tetragonal CSc₈Si₅ (I4̄) was studied in r2SCAN meta-GGA, where its volume equals 18.6 Å³/atom. trigonal Be₄S₇SeZn₄ (P3m1) was studied in DFT-LDA, where its volume equals 16.6 Å³/atom. Within vdW-DF, rhombohedral AlF₆Rh (R3̄) is found to have a volume of 11.8 Å³/atom. Within DFT (PBEsol), monoclinic Li₂Na₂O₄Pt (C2/m) is found to have a volume of 11.2 Å³/atom. tetragonal C₅Si₄Ti (I4̄) was studied in HSEsol, where its volume equals 10.7 Å³/atom. Within HSE06 hybrid DFT, monoclinic AuPd₄Sn (C2/m) (ε_[001] = +0.75%, uniaxial) is found to have a volume of 16.1 Å³/atom. hexagonal BiCuO₂ (P6₃/mmc) was studied in PET-OMAD-S (machine-learned potential), where its volume equals 17.0 Å³/atom. Within HSEsol, ZrHfNiSi3 (Amm2) is found to have a volume of 15.9 Å³/atom. tetragonal InPd₅Se (P4/mmm) was studied in r2SCAN meta-GGA, where its volume equals 16.5 Å³/atom. Within r2SCAN meta-GGA, tetragonal N₂PbSr (I4̄2d) is found to have a volume of 18.4 Å³/atom. trigonal Co₂Ge₂Ni (P3m1) was studied in HSE06 hybrid DFT, where its volume equals 12.4 Å³/atom. Experiment gives unstrained AuTi (Pm-3m) a volume of 17.23 Å³/atom (diffraction). Within r²SCAN+rVV10, B19 AuTi (Pmma) (ε_biax = +1.5% in the (001) plane) is found to have a volume of 16.9 Å³/atom. In experiments on unstrained Al4C3 (R-3m), the volume is 11.42 Å³/atom (diffraction). Within PET-MAD-S 1.6 (machine-learned potential), rhombohedral Al₄C₃ (ε_biax = -1% in the (101̄0) plane) is found to have a volume of 11.4 Å³/atom. cubic AlCo (P2₁3) was studied in r2SCAN meta-GGA, where its volume equals 11.8 Å³/atom. tetragonal CCo₂RuSc (P4/mmm) (ε_biax = -1% in the (001) plane) was studied in r2SCAN meta-GGA, where its volume equals 11.7 Å³/atom. Pb4SnS4Se (R-3m) (+1% biaxial strain in the (0001) plane) was studied in HSE06 hybrid DFT, where its volume equals 27.0 Å³/atom. Within DFT-LDA, CaScCu2Pb2 (P-3m1) (+1% biaxial strain in the (0001) plane) is found to have a volume of 20.7 Å³/atom. Within PET-OMAD-S (machine-learned potential), rhombohedral AsRbTe₂ (R3m) is found to have a volume of 33.1 Å³/atom. Zr4AlSn (I422) was studied in PET-OMat-S (machine-learned potential), where its volume equals 22.0 Å³/atom. Within PET-MAD-S 1.6 (machine-learned potential), Hg3Zn2S5 (R3m) is found to have a volume of 23.3 Å³/atom. Within r2SCAN meta-GGA, orthorhombic Ge₄Lu₂Mn₃Ni (C222) (remark: doubtful) is found to have a volume of 16.9 Å³/atom. Mo2PtCu (Pmm2) was studied in EAM (force field), where its volume equals 15.1 Å³/atom. tetragonal PTa (I4₁md) was studied in HISS+SOC, where its volume equals 15.4 Å³/atom. Within PBEsol+U, tetragonal HfO₆Pb₂Ti (P4mm) is found to have a volume of 13.2 Å³/atom. Within r2SCAN meta-GGA, NiB4 (R-3m) (+2% biaxial strain in the (0001) plane) is found to have a volume of 7.5 Å³/atom. Within HSE06 hybrid DFT, tetragonal NiRu₂Y₃ (P4/mmm) (ε_biax = -1% in the (110) plane) is found to have a volume of 19.1 Å³/atom. Sc2Si (I4/mcm) was studied in DFT (PBEsol), where its volume equals 19.7 Å³/atom. hexagonal CMgN₂ (P6₃/mmc) (at 3 gigapascals) was studied in DFT (PBEsol), where its volume equals 10.5 Å³/atom. Within r2SCAN meta-GGA, tetragonal Cu₄Fe₃Ga (P4/mmm) is found to have a volume of 12.0 Å³/atom. In the lab, unstrained OZn (P63mc) shows a volume of 11.80 Å³/atom (diffraction). trigonal OZn (P3m1) (ε_biax = -2.4% in the (0001) plane) was studied in Tersoff (force field), where its volume equals 11.5 Å³/atom. Within r2SCAN meta-GGA, orthorhombic CuP₃Si₂ (Imm2) (ε_biax = -2% in the (100) plane) is found to have a volume of 17.3 Å³/atom. Within DFT (PBEsol), TiIrCu (Cmcm) (at 7.5 GPa) is found to have a volume of 13.3 Å³/atom.